Calculated properties

[PET-OMat-S (machine-learned potential)] CsMg2I5 [C2] (remark: without LO-TO splitting): highest phonon wavenumber at q = 0 (without LO–TO splitting) = 287 cm^-1
[PET-OMat-S (machine-learned potential)] HgAlSbSe [R3m, no. 160]: bulk modulus B = 42 GPa
[DFT (PBEsol)] Pt2Ni3B2 [C2/m], at 3 GPa: power reflection coefficient at 589 nm = 59.93 %, refractive index n (λ = 589 nm) = 2.541, k (589 nm) = 3.582, refractive index n (λ = 193 nm) = 1.945, k (193 nm) = 1.689
[MACE-MPA-0 (machine-learned potential)] SrCa2Te3 [C2/c]: V/N = 35 Å³/atom
[SCAN+rVV10] Ru₃Co₂Rh₃ [Pmm2, no. 25]: N(E) within ~0.2 eV of EF = 1.012 states/eV per atom, spin polarisation of the electronic states near the Fermi level = 4.98 %, maximum atom-resolved spin moment = 1.964 μ_B
[r2SCAN meta-GGA] La₂Pd₂Au₃ [C2/m, no. 12]: V/N = 22 Å³/atom
[r2SCAN meta-GGA] Al₅CoPd₃Pt [Pmm2, no. 25]: density ρ = 8.562 g/cm^3, average nearest-neighbour interatomic distance = 2.594 angstrom, lattice parameter a = 2.999 angstrom, b lattice parameter = 3.014 angstrom, unit cell dimension c = 15.20 angstrom, ⟨dNN⟩ (Al site, 12-fold coordination) = 2.733 angstrom
[HSE06@PBE] Ba2CdS3 [Pnma], +3.6% shear strain between [100] and [001]: calculated band gap = 3.0 eV
[HSE06 hybrid DFT] Ir₂Sn₂SeS [Pc, no. 7], (010) plane strained biaxially by -1.2%: maximum first-shell bond length around sulfur = 2.636 angstrom, relative change in the (010) interplanar spacing = 0.669 %
[DFT (PBEsol)] FeNiCu₂ [I-4m2, no. 119]: density ρ = 9.037 g/cm^3, average nearest-neighbour interatomic distance = 2.500 angstrom, lattice parameter a = 3.552 angstrom, unit cell dimension c = 7.040 angstrom, ⟨dNN⟩ (Ni site, 12-fold coordination) = 2.504 angstrom
[r2SCAN meta-GGA] Mo₂FeB₂ [P4/mbm, no. 127], (110) plane strained biaxially by +2.4%: relative change in the (110) interplanar spacing = -1.468 %
[LAK] CuO [P42/mmc], +4.5% shear strain between [001] and [100]: N(E) within ~0.2 eV of EF = 0.539 states/eV per atom, Fermi-surface average of vF = 3.018 10⁵ m/s
[DFT (PBEsol)] MgCd₅S₂Te₄ [P3m1, no. 156]: VRH shear modulus G = 13.74 GPa, modulus of elasticity (Hill average) = 37.40 GPa, elastic tensor component C11 = 63.51 GPa, elastic tensor component C12 = 36.70 GPa, elastic tensor component C13 = 32.23 GPa
[DFT-LDA] AgCu₂Al₄ [R-3m, no. 166], at a pressure of 2 GPa: N(E) within ~0.2 eV of EF = 0.281 states/eV per atom
[mBEEF] rorisite (CaFCl) [P4/nmm, no. 129], (001) plane strained biaxially by -1.2%: calculated Eg (direct) = 6.631 eV
[evGW0@r2SCAN] C8H9NTe [P-1]: calculated band gap = 4.0 eV
[DFT-LDA] ludlockite PbFe₄As₁₀O₂₂, (001) plane strained biaxially by -1% (remark: not the ground state): maximum atom-resolved spin moment = 4.135 μ_B
[PET-MAD-S 1.6 (machine-learned potential)] SnGe₂STe₂ [P-3m1, no. 164]: V/N = 26 Å³/atom
[PET-MAD-S 1.6 (machine-learned potential)] orthorhombic antiperovskite Ca₃SiO [Pnma, no. 62], (010) plane strained biaxially by -0.5%: V/N = 21 Å³/atom [observed: unstrained Ca3SiO (Pnma): volume 20.98 Å³/atom (diffraction)]
[r2SCAN+rVV10] NbCoCu₄ [F-43m, no. 216], (001) plane strained biaxially by +1.5%: strain energy per atom = 5.637 meV atom⁻¹, average in-plane stress (tensile positive) = 4.830 GPa
[PET-OMat-S (machine-learned potential)] Hf₄Fe₄Co₂Rh₂AlIn₃ [Fmm2, no. 42]: VRH shear modulus G = 89.31 GPa, modulus of elasticity (Hill average) = 226.2 GPa, Poisson's ratio (Voigt–Reuss–Hill average) = 0.266, longitudinal wave speed cL in a polycrystal = 5.018 km/s, polycrystalline shear wave velocity = 2.831 km/s, Debye temperature from elastic constants = 378.5 K
[HSE06 hybrid DFT] CsCl-type BaSe: calculated band gap = 2.1 eV [observed: BaSe (Fm-3m): band gap 3.7 eV]
[DFT (PBEsol)] In₆MoO₁₂ [R-3, no. 148]: CBM effective mass = 0.27 m_0
[RPA@r2SCAN] NiTiO3 [R32], R32 order with 75% unlike pairs: relative energy taking the R-3 atomic ordering with 25% unlike-species pairs as zero = 41.41 meV atom⁻¹
[DFT (PBEsol)] Pb₅Se₄Te [P3m1, no. 156], at the lattice parameters of Hg₅Se₄Te: N(E) within ~0.4 eV of EF = 0.289 states/eV per atom
[WC] La₂ScInN [P4/mmm, no. 123]: N(E) within ~0.2 eV of EF = 0.737 states/eV per atom
[DFT-LDA] HfVRuNi [P4mm, no. 99], at the lattice parameters of HfTiRuNi: calculated band gap = 0.0 eV
[r2SCAN meta-GGA] Zr₃Ru₂Pt [P4/mmm, no. 123]: calculated band gap = 0.0 eV
[r2SCAN-L] CaGe₂P₂ [R-3m, no. 166], (0001) plane strained biaxially by +0.8%: N(E) within ~0.2 eV of EF = 0.057 states/eV per atom
[WC] LaVNO [P4/mmm, no. 123]: N(E) within ~0.4 eV of EF = 0.517 states/eV per atom, maximum atom-resolved spin moment = 2.576 μ_B
[MGGAC] Ca2SnO4 [I4/mmm]: CBM effective mass = 0.38 m_0
[SevenNet-0 (machine-learned potential)] SrBF₅ [Pmn2₁, no. 31]: lowest ω_opt(Γ) (< 0 if imaginary) = 42.45 cm^-1